When neutral antisite Sr on the Ba sublattice in BaSrZrGeO6 [F-43m] (40-atom cell, chemical potentials of the pure elements) is calculated with DFT-LDA (remark: doubtful: it includes the strain energy of another functional's geometry), the ΔE_f is 0.03 eV.

We ran GGA-PBE on SrPbTiSnO6 [R3m] (remark: doubtful: the cell and its end members may not have kept one structure) and found that its formation energy referenced to the R3m phases of Pb2TiSnO6 and Sr2TiSnO6 is 3.775 meV/atom.

We ran DFT-LDA on wurtzite MgSe and found that its bulk modulus K is 50 GPa. Experimentally, MgSe (Fm-3m) has a bulk modulus of 62.8 GPa (powder, energy-dispersive X-ray diffraction under pressure).

We ran r2SCAN meta-GGA on a neutral O vacancy (site 3 of 4) in a sheet of W4S3O5 (36-atom cell, from the pure elements) and found that its ΔE_f is 4.53 eV.

We ran GGA-PBEsol on CsCd4P3 (11-20) [R-3m] (thickness t = 10.9 Å) and found that its surface energy σ is 0.45 J/m².

We ran r2SCAN meta-GGA on Pt substituting for Ti in a sheet of TiOBr (12.5% Pt) (remark: doubtful: the average over energy may be far from the value at the Fermi level itself, and can even change the other way) and found that its density of states within about 0.4 eV of the Fermi energy is 0.443 states/eV per atom.

When ordered Zr0.5Ti0.5Si (010) [Pmc2_1] (thickness t = 5.2 Å) is calculated with RPBE (remark: doubtful: it includes the strain energy of another functional's geometry), the surface energy σ is 2.17 J/m².

We ran GGA-PBE on δ-WN (11-20) [P-6m2] (thickness t = 10.0 Å) and found that its average nearest-neighbour interatomic distance is 2.154 Å, its z_max − z_min of the slab's atomic positions is 8.474 Å and its shortest nearest-neighbor distance is 2.109 Å.

We ran GGA-PBEsol on a neutral As vacancy defect (next to 1 Ga and 3 In) in In2GaAlAs4 [R3m] (32-atom cell, chemical potentials of the pure elements) (remark: doubtful) and found that its ΔE_f is 2.16 eV.

When In substituting for Mg (4-fold site) in Mg2Hf3O8 [P63mc] (1 in 4) is calculated with r2SCAN meta-GGA, the lattice parameter a is 6.361 Å, the c-axis length is 9.403 Å, the average of the 4 shortest interatomic distances from the doping site is 2.215 Å and the relative change in mean atomic volume is 3.502 %.

We ran GGA-PBE on a neutral W vacancy defect in a sheet of WS2 (36-atom simulation cell) and found that its VBM depth below vacuum is 5.39 eV.

When HgCd2S2Se (11-20) [P3m1] (thickness t = 4.3 Å) is calculated with r2SCAN meta-GGA, the electron affinity χ is 3.98 eV.